Computed values

- orthorhombic intermetallic RuRh3 (Cmmm, orthorhombic): PET-MAD-S 1.6 (machine-learned potential) lowest optical phonon at the zone centre (negative if imaginary) 105.7 cm⁻¹
- trigonal rubidium lithium tin chloride (RbLiSnCl6) (P312, trigonal), biaxially strained by +1.6% in the (0001) plane: PBEsol+D3(BJ)+SOC calculated smallest direct gap 3.046 eV
- trigonal intermetallic Pd3InCu2 (P-3m1, trigonal): MACE-MPA-0 (machine-learned potential) formation energy -0.10 eV per atom
- monoclinic lutetium hafnium oxide (Lu2Hf2O7) (C2/m, monoclinic): MACE-MPA-0 (machine-learned potential) bulk modulus 122 GPa
- A15 Fe, (001) biaxial strain, ε∥ = +2.4%, ε⊥ = 0: optB86b-vdW magnetic moment 2.45 μB per atom; vs experiment: unstrained Fe (bcc, Im-3m): saturation moment per atom = 2.2 μB
- trigonal strontium calcium sulfide (SrCa2S3) (P-3m1, trigonal): DFT-PBEsol bulk modulus 58 GPa
- RhPt3Zn4 (P4/mmm): hybrid DFT (HSE06) bulk modulus 189 GPa
- orthorhombic TlOCl (Pmmn, orthorhombic): DD-RSH-CAM+SOC calculated band gap 2.77 eV
- triclinic InTlSr2BrCl5 (P1, triclinic): DFT (r2SCAN) volume 34.7 Å³ per atom
- orthorhombic intermetallic BaMgAuGa2 (Imm2, orthorhombic): DFT-PBEsol longitudinal speed of sound in a polycrystal 3.594 km/s, transverse speed of sound in a polycrystal 1.960 km/s, elastic Debye temperature 228.9 K
- cubic lanthanum aluminum fluoride (LaAlF6) (Fm-3m, cubic): TM (remark: doubtful) hole mass (harmonic mean over directions) 5.561 m_e
- rhombohedral MgGeTe2 (R-3m, rhombohedral): DFT-PBEsol (remark: doubtful: the gap is so narrow that the bands may be inverted) electron effective mass 0.19 electron masses
- PbFCl-type LaSF: DFT (r2SCAN) lowest optical phonon at the zone centre (negative if imaginary) 92.38 cm⁻¹, mean lattice thermal conductivity at 300 K 4.902 W/(m K), lattice thermal conductivity across the c axis at 300 K 5.062 W/(m K), lattice thermal conductivity along the c axis at 300 K 4.583 W/(m K), mean lattice thermal conductivity at 300 K with a single isotope of each element 4.908 W/(m K)
- AlBN2 (P-4m2): B3PW91 calculated smallest direct gap 4.886 eV
- cubic yttrium nickel antimonide (YNiSb) (F-43m, cubic), (001) biaxial strain, ε∥ = -3.6%, ε⊥ = 0: DFT (LDA) energy relative to the unstrained cell 49.78 meV/atom, mean in-plane stress, positive in tension -12.21 GPa
- TiO2 (P3221): hybrid DFT (HSE06) (remark: doubtful: it includes the strain energy of another functional's geometry) formation energy -3.19 eV per atom; vs experiment: TiO2 (phase not stated): formation enthalpy = -939.7 kJ/mol, or -3.246 eV/atom (298.15 K)
- tetragonal intermetallic V2Co (I4/mcm, tetragonal): PBEsol+DMFT largest lasting moment of a d shell in the paramagnet 0.246 μB, largest instantaneous moment of a d shell 1.916 μB, mass enhancement of the quasiparticles 1.321
- HfMnAu4 (C2/m): PET-OMat-S (machine-learned potential) formation energy -0.38 eV per atom
- tetragonal intermetallic Ti5MoCo4 (P4/mmm, tetragonal), biaxially strained by -1.5% in the (110) plane: DFT (r2SCAN) lattice constant a 3.030 Å, lattice constant c 14.43 Å, density 7.160 g/cm³, mean distance to the nearest neighbour 2.539 Å, shortest distance from Co to its first shell of neighbours 2.498 Å, longest distance from Co to its first shell of neighbours 3.067 Å
- rhombohedral magnesium indium germanide (Mg3InGe8) (R-3m, rhombohedral): MACE-MPA-0 (machine-learned potential) bulk modulus 47 GPa
- tetragonal Ag2MgBaTe2F2 (P4mm, tetragonal): r²SCAN-L formation energy -1.68 eV per atom
- Ba2ZnO2Cl2 (C2/m): MACE-MPA-0 (machine-learned potential) volume 24.4 Å³ per atom
- monoclinic cesium rubidium bromide (CsRb3Br8) (Cm, monoclinic): hybrid DFT (HSE06) volume 44.3 Å³ per atom
- tetragonal barium platinum phosphide (BaPt3P) (P4mm, tetragonal), lattice fixed to that of SrPt3P: DFT-PBEsol mean distance to the nearest neighbour 2.455 Å, mean distance from the Ba site to its 16 nearest neighbours 3.250 Å
- rhombohedral lithium zinc nitride (Li4ZnN2) (R-3m, rhombohedral): vdW-DF2 volume 10.8 Å³ per atom
- Sc5C3N (P63mc): DFT (r2SCAN) lattice constant a 3.740 Å, lattice constant c 23.13 Å, density 3.257 g/cm³, mean distance to the nearest neighbour 2.137 Å, shortest distance from Sc to its first shell of neighbours 2.058 Å, longest distance from Sc to its first shell of neighbours 2.324 Å
- orthorhombic barium copper hafnium sulfide (BaCu2HfS4) (I222, orthorhombic), uniaxially strained by -1.2% along [100]: DFT (r2SCAN) static dielectric constant 12.8
- tetragonal Ge2SSe (I41/amd, tetragonal): DFT (r2SCAN) formation energy -0.14 eV per atom
- rhombohedral gadolinium gold fluoride (GdAuF6) (R-3, rhombohedral): DFT (r2SCAN) (remark: doubtful: it relaxed to a cell whose proportions differ from the given one's by over 8%) elastic Debye temperature 185.4 K
- hexagonal cadmium palladium copper phosphide (Cd2PdCuP2) (P-6m2, hexagonal): hybrid DFT (HSE06) lowest optical phonon at the zone centre (negative if imaginary) -62.13 cm⁻¹
- tetragonal K2TeO4 (I4/mmm, tetragonal): hybrid DFT (HSE06) volume 14.9 Å³ per atom; vs experiment: K2TeO4 (Pnma): volume = 18.52 Å³/atom (diffraction)
- hexagonal BaHOI (P63mc, hexagonal): SG4 electron effective mass 0.33 electron masses